According to DFT (PBEsol), V3Mn2Co [P4/mmm] has a volume of 11 Å3/atom.
At the hybrid DFT (HSE06) level, CsBe4P3 [P4/mmm] (4 GPa) shows a unit cell dimension a of 3.604 Å, a unit cell dimension c of 9.796 Å, a mass density of 3.417 g/cc, an average nearest-neighbor distance ⟨dNN⟩ of 2.321 Å, a shortest center-to-vertex distance in the Be coordination polyhedron of 2.136 Å and a maximum distance from Be to its first-shell neighbors of 2.758 Å.
According to rMS-RPBEl, Al5Sb3Te3 [Pmm2] has a mh* (harmonic average over directions) of 0.792 m₀.
At the DFT (PBEsol) level, SrTi2Pt2 [I4/mmm] (remark: without LO-TO splitting) shows an ω_max(Γ) of 286 1/cm.
At the DFT (LDA) level, HfTiCu [P4/nmm] (remark: doubtful: it includes the strain energy of another functional's geometry) shows a heat of formation of -0.1 eV atom⁻¹.
According to hybrid DFT (HSE06), hcp Co [P63/mmc] (under uniaxial strain of +2% in the [1-100] direction) (remark: doubtful: it relaxed to a cell whose proportions differ from the given one's by over 8%) has a calculated energy band gap of 0.0 eV. In experiments on unstrained Co (P63/mmc), the band gap is 0 eV (a metal, no gap).
At the hybrid DFT (HSE06) level, ordered CoSbTe0.25Se0.75 [R3] shows a volume of 18 Å3/atom.
According to hybrid DFT (HSE06), V2TiSiC4 [P3m1] has an incompressibility of 212 GPa.
According to OFR2, Se5S3 [P1] (remark: doubtful) has an effective mass of electrons of 1.25 m₀.
According to r²SCAN+SOC, Sc3InAlN5 [Imm2] has a heat of formation of -1.5 eV atom⁻¹.
At the DFT (PBEsol) level, face-centered cubic Ir (under uniaxial strain of -0.75% in the [111] direction) shows a basal-plane ρλ of 3.667 10⁻¹⁶ Ω m², a product of resistivity and electron mean free path along the c direction of 3.761 10⁻¹⁶ Ω m², a strain energy of 1.611 meV per atom and a σ_uniaxial (tensile > 0) of -5.020 GPa.
At the DFT (PBEsol) level, YScGa2 [Amm2] (remark: without LO-TO splitting) shows an ω_max(Γ) of 223 1/cm.
At the DFT (r2SCAN) level, Mg5ZnS2Te4 [P3m1] ((0001) in-plane biaxial strain of -1.2%) shows a wavenumber of the lowest-lying optical phonon at the Brillouin zone centre (negative if imaginary) of 23.87 1/cm.
According to rev-vdW-DF2, TaPd [Pmma] has a density of states within about 0.2 eV of the Fermi energy of 0.977 states/eV per atom and a mean Fermi speed of 3.563 10⁵ m/s.
At the PBEsol+U level, ZnAl2Se4 [P-42m] (under uniaxial strain of +1.5% in the [110] direction) shows a strain energy of 1.363 meV per atom and a σ_uniaxial (tensile > 0) of 1.232 GPa.
At the PET-OMat-S (machine-learned potential) level, Li2O [Fm-3m] (+1.5% uniaxial strain along [111]) shows a directionally averaged lattice thermal conductivity κL at 300 K of 18.38 W/mK, an in-plane (⊥ c) lattice thermal conductivity at 300 K of 19.14 W/mK, a lattice thermal conductivity in the c direction at 300 K of 16.88 W/mK and a κl,avg (300 K, no isotope scattering) of 18.94 W/mK.
At the DFT (PBEsol) level, CsI3 [R-3m] shows a volume of 45 Å3/atom. Experiment gives CsI3 (Pnma) a volume of 47.45 Å³/atom (diffraction).
According to HISS, Ti2TaAl3 [Cmmm] (remark: without LO-TO splitting) has an ω_max(Γ) of 340 1/cm.
At the HSEsol level, L10 TaIr shows an incompressibility of 319 GPa.
At the hybrid DFT (HSE06) level, YAgOS [R-3m] (with the lattice vectors of YAgOSe) shows a calculated energy band gap of 1.8 eV.
According to hybrid DFT (HSE06), ordered CdBr2.5Cl0.5 [C2] has a calculated energy band gap of 3.5 eV.
At the rVV10 level, VF2Cl2 [P2/c] shows a spin polarisation of the electronic states near the Fermi level of 100 % and a largest local magnetic moment (spin contribution) of 0.837 μ_B.
At the DFT (r2SCAN) level, ScAgSn [P-6m2] shows a calculated energy band gap of 0.0 eV.
According to DFT (LDA), ordered MgSnSe1.5Te0.5 [Cm] ((100) in-plane biaxial strain of -1%) has a volume of 24 Å3/atom.